DFT results

## CdBi2HfO6 [#146]
DFT (LDA) results
remark: doubtful: it includes the strain energy of another functional's geometry
formation enthalpy: -2.19 eV atom⁻¹

## TaIr5 [Cmmm]
hybrid DFT (HSE06) results
formation enthalpy: -0.53 eV atom⁻¹

## ordered Ge0.75Si0.25 [#115], P = 4 GPa
GLLB-SC results
computed E_g^dir: 0.897 eV

## BaZnLa2O5 [#71]
DFT (r2SCAN) results
remark: without LO-TO splitting
highest Γ-point phonon frequency: 665 cm⁻¹

## TaSi2C3 [#156], uniaxial strain ε = -1% along [0001]
DFT (r2SCAN) results
average transverse strain: 0.181 %

## Pb2CdO2I2 [C2/m]
DFT (LDA) results
K_0: 35 GPa

## VN2F4 [#2]
rVV10 results
lowest q = 0 optical phonon frequency ν_opt (minus sign if imaginary): 29.03 cm⁻¹

## MgLiCuSnSe4 [#82]
hybrid DFT (HSE06) results
hole conductivity effective mass (directional harmonic mean): 0.458 m_e
mixing enthalpy with respect to I-4 MgCu2SnSe4 and I-4 MgLi2SnSe4: 5.818 meV atom⁻¹

## ordered Ta0.75Nb0.25Cr2 [#115]
hybrid DFT (HSE06) results
formation enthalpy: 0.62 eV atom⁻¹

## NiSn [#11], cell parameters taken from CuSn
optB88-vdW results
electronic density of states near the Fermi level (within about 0.2 eV): 0.631 states/eV per atom
average Fermi velocity: 5.405 10⁵ m/s

## LuRhAu2 [#123], cell parameters taken from ScRhAu2
HISS results
electronic density of states near the Fermi level (within about 0.2 eV): 0.136 states/eV per atom

## LuMoO4Cl [#2], -1% (001) biaxial strain
optB88-vdW results
computed energy band gap: 2.92 eV

## Ga2Al4P3As3 [#156]
r2SCANh results
computed E_g^dir: 2.332 eV

## Ti6Nb2VZn3 [#65], -1.2% (001) biaxial strain
SOGGA11 results
computed energy band gap: 0.00 eV

## In5GaP5Bi [#25]
GFN1-xTB (tight binding) results
K_0: 62 GPa

## Pb2TeI2 [R-3m]
optB88-vdW results
elastic stiffness coefficient c13: 12.84 GPa
elastic stiffness coefficient c33: 24.40 GPa
elastic stiffness coefficient c44: 9.99 GPa
Poisson's ratio from the Hill-averaged bulk and shear moduli: 0.281

## V3PdN [#221]
DFT-PBEsol results
formation enthalpy: -0.72 eV atom⁻¹

## BaFBr [#62]
r2SCAN+D3(BJ) results
volume per atom: 30.8 A^3/atom
experiment: BaFBr (P4/nmm): volume 25.20 Å³/atom (diffraction)

## Na2LiAg2AuC6 [#5]
r2SCAN+D4 results
remark: doubtful: it includes the strain energy of another functional's geometry
formation enthalpy: 0.31 eV atom⁻¹

## ordered Sc0.8In0.2N [#87]
hybrid DFT (HSE06) results
remark: doubtful: it includes the strain energy of another functional's geometry
formation enthalpy: -1.63 eV atom⁻¹

## Ti4Pd [#139]
PET-MAD-S 1.6 (machine-learned potential) results
volume per atom: 16.6 A^3/atom

## ScPtBi [F-43m]
PET-OMAD-S (machine-learned potential) results
remark: without LO-TO splitting
highest Γ-point phonon frequency: 203 cm⁻¹

## La2InFeO6 [R-3]
DFT (r2SCAN) results
remark: not the ground state; without LO-TO splitting
highest Γ-point phonon frequency: 662 cm⁻¹

## CsKPdBr4 [#119]
r2SCAN-L results
m_e*: 1.08 m_e

## VPt3 [#69]
TM results
computed energy band gap: 0.00 eV

## AgAlTe2 [#84]
DFT-PBEsol results
computed energy band gap: 1.56 eV
experiment: AgAlTe2 (chalcopyrite, I-42d): band gap 2.27 eV (300 K)

## InAl5N6 [#157]
r2SCAN+D3(BJ) results
mean high-frequency relative permittivity: 4.597
direction-averaged n(0): 2.144
birefringence (n_e − n_o): 0.046

## hcp Re [P63/mmc]
DFT-PBEsol results
electronic density of states near the Fermi level (within about 0.4 eV): 0.849 states/eV per atom
Hill shear modulus: 183.9 GPa
polycrystalline Young's modulus (Hill): 478.6 GPa
elastic stiffness coefficient c11: 654.0 GPa
elastic stiffness coefficient c12: 309.3 GPa
elastic stiffness coefficient c13: 243.0 GPa
experiment: shear modulus 186 GPa, Young's modulus 462 GPa (298 K), C11 612.5 GPa (single crystal, 300 K), C12 277 GPa (hexagonal, single crystal, 293 K, ultrasonic), C13 207.8 GPa (hexagonal, single crystal, 298 K)

## Cs2SeI4 [I4/mmm]
hybrid DFT (HSE06) results
volume per atom: 54.2 A^3/atom

## Na2HfBrI5 [I4mm]
TASK results
remark: doubtful
hole conductivity effective mass (directional harmonic mean): 1.212 m_e

## SrV2PdS8 [#147]
r2SCAN+D3(BJ) results
computed energy band gap: 0.63 eV

## Ti2Nb2N3 [#139], cell parameters taken from Ti2Mo2N3
hybrid DFT (HSE06) results
computed energy band gap: 0.00 eV